Calculated properties

Q: What does DFT-LDA give for gamma-CuCl?
A: The volume is 18 Å³/atom.
Experimentally, it has a volume of 19.90 Å³/atom (diffraction).

Q: What does r2SCAN meta-GGA give for 2H-AgGaO2 [P63/mmc]?
A: The volume is 12 Å³/atom.
Measurements on AgGaO2 (Pna21) find a volume of 13.59 Å³/atom (293 K, diffraction).

Q: What does DFT (PBEsol) give for WSiC2 [P3m1]?
A: The volume is 12 Å³/atom.

Q: What does r2SCAN+D4 give for CaAl2Si2-type BaMg2As2 [P-3m1]?
A: The volume is 27 Å³/atom.

Q: What does PET-MAD-S 1.6 (machine-learned potential) give for InP (biaxially strained by -0.75% in the (001) plane)?
A: The volume is 26 Å³/atom.
In experiments on unstrained InP (F-43m), the volume is 25.27 Å³/atom (diffraction).

Task: estimate the r2SCAN meta-GGA result for K3OI [Pm-3m].
Answer: volume 30 Å³/atom
Measurements on K3OI (Pm-3m) find a volume of 29.49 Å³/atom (diffraction).

Q: What does optB86b-vdW give for PdPtSn2 [P-3m1]?
A: The volume is 20 Å³/atom.

Task: estimate the rSCAN result for B3 AlP (biaxially strained by -1% in the (001) plane).
Answer: volume 20 Å³/atom